DFT results

compound	space group	system	theory	remark	result	experimental value
GaIn3As3P	P4/mmm	+2.4% biaxial strain in (001), no Poisson relaxation	SCAN	-	DOS near EF (about ±0.2 eV) 0.564 states/eV per atom	-
CdNi4Y	F-43m	-	PET-OMat-S (machine-learned potential)	without LO-TO splitting	top zone-centre optical mode 292 cm^-1	-
Ni3V	P6_3/mmc	constrained to the VCu3 lattice	LDA	-	DOS near EF (about ±0.2 eV) 1.164 states/eV per atom; maximum spin magnetic moment on a single atom 0.000 μB	-
C54 TiGe2	Fddd	-	PBEsol+DMFT	-	maximum long-time d-shell magnetic moment in the paramagnetic phase 0.079 μB; maximum short-time (τ = 0) d-shell moment 1.638 μB; quasiparticle mass enhancement factor m*/mb 1.115	-
Al4Se4TeS	Pmm2	+3% biaxial strain in the (100) plane	HSE06	-	computed smallest valence-to-conduction band gap at the same k-point 3.146 eV	-
Cr4Ge2CN	P-3m1	no spin	PBEsol	-	V/N 10.8 Å³ per atom	-
Ni6MnMo	P-6m2	-	PBEsol	-	computed band-gap energy 0.00 eV	-
MgHg2O3	Cmc2_1	-	SevenNet-l3i5 (machine-learned potential)	-	polycrystalline shear modulus in the Voigt-Reuss-Hill approximation 18.45 GPa; Hill Young's modulus EH 51.70 GPa; Poisson's ratio (Voigt–Reuss–Hill average) 0.401; vL (polycrystal) 3.715 km/s; vt (polycrystal) 1.508 km/s; θD from the mean sound velocity 201.1 K	-
Co4Al3Ge	P4/mmm	at 10 GPa	MS-B86bl	-	DOS near EF (about ±0.2 eV) 0.327 states/eV per atom; spin polarization around the Fermi energy 58.76 %; maximum spin magnetic moment on a single atom 0.696 μB	-
Ni2GdP2	I4/mmm	+0.8% [100] uniaxial strain	PBEsol	-	magnetic moment per atom 1.38 μB/atom	-
MoCdN2	P6_3mc	constrained to the ZnMoN2 lattice	WC	-	DOS near EF (about ±0.2 eV) 0.072 states/eV per atom	-
SC16 GaAs	-	-1.5% [111] uniaxial strain	CAM-B3LYP	-	total energy per atom referenced to zero strain 2.336 meV/atom; uniaxial tensile stress (negative in compression) -2.298 GPa	-
Sr3B2O6	R-3c	-	DD-r²SCANH	-	computed smallest valence-to-conduction band gap at the same k-point 7.947 eV	-
CuGeS3	P2_1/m	-	MS0	-	DOS near EF (about ±0.2 eV) 0.273 states/eV per atom	-
Zn3RhHf2	P4mm	-	r2SCAN	-	V/N 16.4 Å³ per atom	-
NiSiP2	P-4m2	-1% biaxial strain in the (001) plane	r2SCAN	-	V/N 16.5 Å³ per atom	-
CoCuGe	P-62m	-	PBEsol+DMFT	-	maximum long-time d-shell magnetic moment in the paramagnetic phase 0.157 μB; maximum short-time (τ = 0) d-shell moment 1.351 μB; quasiparticle mass enhancement factor m*/mb 1.331	-
SnPbO3	P4mm	-	r2SCAN	-	electron band mass 0.28 m0	-
Ag2GeSTe2	Cmc2_1	-	PBEsol	-	V/N 27.0 Å³ per atom	-
CoRu7	Fm-3m	-	PBEsol+SOC	-	DOS near EF (about ±0.2 eV) 1.079 states/eV per atom	-
CmPd3	Pm-3m	+3% [110] uniaxial strain	rMS-RPBEl	-	magnetic moment per atom 0.00 μB/atom	-
BaTiPb2O6	F-43m	-	HSE06	-	computed band-gap energy 3.20 eV	-
AlMnSc	Imma	-	MACE-MPA-0 (machine-learned potential)	-	polycrystalline shear modulus in the Voigt-Reuss-Hill approximation 50.60 GPa; Hill Young's modulus EH 126.9 GPa; Poisson's ratio (Voigt–Reuss–Hill average) 0.254; vL (polycrystal) 6.016 km/s; vt (polycrystal) 3.454 km/s; θD from the mean sound velocity 448.1 K	-
CdI2-type VTe2	-	ferromagnetically ordered	rev-vdW-DF2	-	unit-cell parameter a 3.617 Å; cell length c 6.550 Å; mass density 6.852 g/cm³; mean nearest-neighbor separation 2.694 Å	VTe2 (CdI2 type, P-3m1): a = 3.689, c = 6.405 Å
C8H18N2O4	C2/m	at 6 GPa	r²SCAN+D3(BJ)	-	unit-cell parameter a 13.10 Å; lattice constant b 6.007 Å; cell length c 5.434 Å; mass density 1.644 g/cm³; mean nearest-neighbor separation 1.112 Å; shortest H nearest-neighbour distance 1.051 Å	C8H18N2O4 (C2/m): a = 13.17, b = 7.182, c = 5.798 Å (single crystal, 298 K, single-crystal X-ray diffraction, on the paper's own axes)
ramsdellite-type TiO2	-	+2.4% uniaxial deformation along [001], cell otherwise fixed	HSE06	-	computed smallest valence-to-conduction band gap at the same k-point 4.249 eV; total energy per atom referenced to zero strain 2.402 meV/atom; uniaxial tensile stress (negative in compression) 2.837 GPa	unstrained TiO2 (anatase, I41/amd): smallest direct gap = 3.98 eV (experiment quoted from earlier work)
Zn5MgS3Te3	P3m1	-0.75% [11-20] uniaxial strain	PBEsol	-	mean transverse strain ε_trans 0.225 %	-
LaCoSn6	P4/mmm	at 0.5 GPa	PBEsol	-	V/N 25.4 Å³ per atom	-
LaInGe2O7	C2/m	-	MACE-MPA-0 (machine-learned potential)	-	formation energy -2.28 eV per atom	-
SnIrFeMg	F-43m	-	LDA	-	formation energy -0.12 eV per atom	-
TiMgF6	Fm-3m	-	MACE-MPA-0 (machine-learned potential)	-	V/N 14.9 Å³ per atom	-
Al2Ir2FeMnZr2	P-4m2	-	r²SCAN+rVV10	-	DOS near EF (about ±0.2 eV) 0.411 states/eV per atom; spin polarization around the Fermi energy 40.43 %; maximum spin magnetic moment on a single atom 3.967 μB	-